Simulation summary

Within SevenNet-0 (machine-learned potential), Ni2In-type CoGeMn (uniaxially strained by -3% along [11-20]) (remark: without LO-TO splitting) is found to have a top optical phonon of 277 cm-1.
Cu3Au-type PbPt3 was studied in PET-MAD-S 1.6 (machine-learned potential) (remark: without LO-TO splitting), where its top optical phonon equals 142 cm-1.
GaI (C2/m) was studied in r2SCAN+D3(BJ) (remark: without LO-TO splitting), where its top optical phonon equals 331 cm-1.
Within DFT (PBEsol), ordered Ga0.5Al0.5As (Pmm2) (remark: without LO-TO splitting) is found to have a top optical phonon of 368 cm-1.
Within DFT (PBEsol), In5Mg3Pt4 (P-43m) (remark: without LO-TO splitting) is found to have a top optical phonon of 240 cm-1.
RbMgBiCl6 (P312) was studied in DFT (r2SCAN) (remark: without LO-TO splitting), where its top optical phonon equals 281 cm-1.
Within SevenNet-0 (machine-learned potential), IrPt10Rh (I4/mmm) (pressurized to 3 GPa) (remark: without LO-TO splitting) is found to have a top optical phonon of 170 cm-1.
Within DFT (r2SCAN), strontium pyrotantalate (Cmcm) ([100], [001] shear strain component = +2.25%) (remark: without LO-TO splitting) is found to have a top optical phonon of 878 cm-1.
Cl2LiTl (Cmcm) (ε_biax = -1.5% in the (010) plane) was studied in DFT (PBEsol) (remark: without LO-TO splitting), where its top optical phonon equals 380 cm-1.
vanadium diantimonide (I4/mcm) was studied in hybrid DFT (HSE06) (remark: without LO-TO splitting), where its top optical phonon equals 263 cm-1.
Within DFT (LDA), SnGeO4 (Cmmm) (remark: without LO-TO splitting) is found to have a top optical phonon of 797 cm-1.
Bi2Mg2Sr (P-3m1) was studied in DFT (PBEsol) (remark: without LO-TO splitting), where its top optical phonon equals 226 cm-1.
Within DFT (PBEsol), ScPdAuSn (F-43m) (remark: without LO-TO splitting) is found to have a top optical phonon of 192 cm-1.
Within MACE-MPA-0 (machine-learned potential), MoNi2 (P6/mmm) (remark: without LO-TO splitting) is found to have a top optical phonon of 288 cm-1.
K2Li4BiAs (Pmm2) was studied in DFT (PBEsol) (remark: without LO-TO splitting), where its top optical phonon equals 422 cm-1.
Within DFT (PBEsol), BiCl3FRb (Cm) (remark: without LO-TO splitting) is found to have a top optical phonon of 272 cm-1.
Within DFT (r2SCAN), As2Ga6PSb3 (P3m1) (remark: without LO-TO splitting) is found to have a top optical phonon of 352 cm-1.
Au5Ti (Cmmm) (pressurized to 20 GPa) was studied in DFT (PBEsol) (remark: without LO-TO splitting), where its top optical phonon equals 252 cm-1.
magnesium orthosilicate (Cmc2_1) (ε_biax = -1.2% in the (001) plane) was studied in DFT (r2SCAN) (remark: without LO-TO splitting), where its top optical phonon equals 900 cm-1. Experimentally, unstrained Mg2SiO4 (Fd-3m) has a highest zone-centre phonon of 834 cm⁻¹ (Raman).
Within GFN1-xTB (tight binding), Bi4GeTe7 (P-3m1) (uniaxially strained by -2.4% along [11-20]) (remark: without LO-TO splitting) is found to have a top optical phonon of 197 cm-1.
Within MACE-MPA-0 (machine-learned potential), LaO8ScTa2 (C2) (cell parameters taken from LaLuTa2O8) (remark: without LO-TO splitting) is found to have a top optical phonon of 758 cm-1.
YSc2In2N5 (Cm) (+4.5% biaxial strain in the (001) plane) was studied in DFT (r2SCAN) (remark: without LO-TO splitting), where its top optical phonon equals 626 cm-1.
dimolybdenum carbide (P-3m1) was studied in hybrid DFT (HSE06) (remark: without LO-TO splitting), where its top optical phonon equals 633 cm-1.
AgAuZnGeTe4 (I-4) (on the lattice of AgAuCdGeTe4) was studied in DFT (PBEsol) (remark: without LO-TO splitting), where its top optical phonon equals 192 cm-1.